{"formula": "trigonal Sc2CH2", "sg": "P-3m1", "case": "+0.5% biaxial strain parallel to (0001)", "xc": "PET-OMat-S (machine-learned potential)", "energy difference ΔE with respect to the unstrained lattice [meV per atom]": 0.412, "average in-plane stress (tensile positive) [GPa]": 1.223}
{"formula": "hexagonal AlGaSc", "sg": "P6_3/mmc", "xc": "PET-OMat-S (machine-learned potential)", "remark": "without LO-TO splitting", "highest Γ-point phonon frequency [cm^-1]": 276}
{"formula": "La2AgIn3", "sg": "P3m1", "xc": "r²SCAN", "min. optical phonon freq. at Γ (imag. as negative) [cm^-1]": 71.91}
{"formula": "monoclinic CSi6Sn", "sg": "Pm", "xc": "r²SCAN", "remark": "doubtful", "min. optical phonon freq. at Γ (imag. as negative) [cm^-1]": 35.26}
{"formula": "trigonal CuF6LiSr", "sg": "P312", "case": "uniaxial [1-100] strain of +0.75%", "xc": "SevenNet-0 (machine-learned potential)", "energy difference ΔE with respect to the unstrained lattice [meV per atom]": 0.088, "σ (uniaxial, tension positive) [GPa]": 0.269}
{"formula": "monoclinic NbPt", "sg": "P2/m", "xc": "PET-OMat-S (machine-learned potential)", "B_0 [GPa]": 221}
{"formula": "monoclinic Te4V2Zn", "sg": "C2/m", "xc": "PBEsol+DMFT", "largest local d moment surviving at long times in the paramagnet [Bohr magnetons]": 2.317, "largest instantaneous d-shell magnetic moment [Bohr magnetons]": 2.744}
{"formula": "SrTaNO2", "sg": "P4mm", "xc": "mBJ", "theoretical lowest direct band-gap energy E_dir [eV]": 2.832, "observed": "SrTaNO2 (tetragonal perovskite, I4/mcm): band gap = 2.1 eV (powder, diffuse reflectance)"}
{"formula": "orthorhombic ordered AlAs0.5Sb0.5", "sg": "Pmn2_1", "xc": "PET-MAD-S 1.6 (machine-learned potential)", "remark": "without LO-TO splitting", "highest Γ-point phonon frequency [cm^-1]": 362}
{"formula": "tetragonal MgOScY2", "sg": "P4/mmm", "xc": "PBEsol", "formation energy [eV per atom]": -1.27}
{"formula": "trigonal Ag2BaGa2Sr", "sg": "P-3m1", "xc": "HSE06", "theoretical band-gap energy [eV]": 0.00}
{"formula": "NaAl2S3I", "sg": "Cm", "case": "on the lattice of AgAl2S3I", "xc": "r²SCAN", "min. optical phonon freq. at Γ (imag. as negative) [cm^-1]": 27.49, "orientationally averaged electronic relative permittivity ε_r,∞": 3.933, "mean long-wavelength refractive index": 1.983}
{"formula": "Fr2AgGaF6", "sg": "Fm-3m", "case": "-0.75% biaxial strain in the (111) plane", "xc": "PET-MAD-S 1.6 (machine-learned potential)", "energy difference ΔE with respect to the unstrained lattice [meV per atom]": 0.188, "average in-plane stress (tensile positive) [GPa]": -0.410}
{"formula": "TiSi2C3", "sg": "P63mc", "case": "+3% uniaxial strain along [0001]", "xc": "r²SCAN", "unit-cell edge length a [Å]": 3.131, "cell parameter along the c axis [Å]": 16.22, "ρ [g/cm^3]": 3.377, "average nearest-neighbor distance [Å]": 1.927, "shortest C–X distance (X in the first shell) [Å]": 1.907, "largest C–ligand distance in the first coordination shell [Å]": 2.144}
{"formula": "monoclinic AgAl6CuNi4", "sg": "C2/m", "xc": "HSE06", "volume per atom [Å³ per atom]": 12.7}
{"formula": "orthorhombic Ag2AlCu", "sg": "Pmmm", "xc": "r²SCAN", "volume per atom [Å³ per atom]": 15.2}
{"formula": "rhombohedral KLi2Sb", "sg": "R3m", "xc": "r²SCAN", "electron band mass [mₑ]": 0.24}
{"formula": "rhombohedral AgC4K3N4", "sg": "R3c", "xc": "r2SCAN+D3(BJ)-ATM", "formation energy [eV per atom]": -0.27}
{"formula": "tetragonal Al2InN5Sc2", "sg": "I4mm", "xc": "PBEsol", "B_0 [GPa]": 208}
{"formula": "orthorhombic MoN8Sc4W", "sg": "F222", "xc": "PBEsol", "hole effective mass (harmonic mean over directions) [mₑ]": 0.906, "Hill shear modulus [GPa]": 57.81, "E_VRH [GPa]": 153.9, "max. Γ phonon freq. (computed cell) [cm^-1]": 930.8, "Sc2WN4–Sc2MoN4 mixing energy (Fddd endmembers as reference) [meV per atom]": 0.117, "Hill-averaged Poisson ratio": 0.331}
{"formula": "monoclinic As3PSn2Zn2", "sg": "C2", "xc": "r²SCAN", "formation energy [eV per atom]": -0.26}
{"formula": "Be2SSe", "sg": "P-4m2", "case": "at 4.5 GPa", "xc": "DD-r2SCANH", "theoretical lowest direct band-gap energy E_dir [eV]": 4.069}
{"formula": "orthorhombic BeMg3Se2Te2", "sg": "Pmm2", "xc": "r2SCAN+rVV10", "formation energy [eV per atom]": -1.03}
{"formula": "orthorhombic CaMg2S2Se", "sg": "Immm", "xc": "PET-MAD-S 1.6 (machine-learned potential)", "Hill shear modulus [GPa]": 44.60, "E_VRH [GPa]": 109.0, "max. Γ phonon freq. (computed cell) [cm^-1]": 293.4, "CaMg2S3–CaMg2Se3 mixing energy (Immm endmembers as reference) [meV per atom]": 8.661, "Hill-averaged Poisson ratio": 0.222, "polycrystalline longitudinal sound velocity [km/s]": 6.327}
{"formula": "orthorhombic Si6Ti2W", "sg": "C222", "xc": "WC", "volume per atom [Å³ per atom]": 13.7}
{"formula": "rock-salt aluminum nitride", "case": "+2.4% biaxial strain parallel to (001)", "xc": "PBEsol", "min. optical phonon freq. at Γ (imag. as negative) [cm^-1]": 364.4, "orientation-averaged phonon thermal conductivity at room temperature [W/(m K)]": 53.54, "κ_ph(300 K) perpendicular to the c axis [W/(m K)]": 48.99, "lattice thermal conductivity in the c direction at room temperature [W/(m K)]": 62.63, "directionally averaged lattice thermal conductivity at room temperature without isotope scattering [W/(m K)]": 53.57, "observed": "unstrained AlN (P63mc): thermal conductivity = 170 W/(m K) (packaging ceramic), thermal conductivity = 180 W/(m K) (substrate ceramic); unstrained AlN (wurtzite, P63mc): thermal conductivity = 2.85 W/(cm K), or 285 W/(m K) (300 K, highest measured value)"}
{"formula": "tetragonal beryllium oxide (BeO)", "sg": "I4/m", "case": "+3% biaxial strain parallel to (001)", "xc": "PBEsol", "volume per atom [Å³ per atom]": 8.4, "observed": "unstrained BeO (P63mc): volume = 6.90 Å³/atom (diffraction)"}
{"formula": "tetragonal Cd3Mg3Sn2Zn4", "sg": "I4/mmm", "xc": "BLYP", "average DOS within approximately ±0.4 eV of the Fermi level [states/eV per atom]": 0.348}
{"formula": "L12 MnPt3", "sg": "Pm-3m", "case": "-0.8% biaxial strain in the (110) plane", "xc": "HLE17", "magnetization M [μB/atom]": 1.23, "observed": "unstrained MnPt3 (Cu3Au type, Pm-3m): saturation moment per atom = 1.01 μB (0 K, ordered state)"}
{"formula": "cubic InIrMgZr", "sg": "F-43m", "xc": "MS2", "hole effective mass (harmonic mean over directions) [mₑ]": 0.561}
{"formula": "trigonal InO6ScW", "sg": "P-31c", "xc": "HSE06", "formation energy [eV per atom]": -2.42}
{"formula": "Hf2TaSe4Te2", "sg": "P3m1", "case": "-1% uniaxial strain along [1-100]", "xc": "rVV10", "volume per atom [Å³ per atom]": 26.4}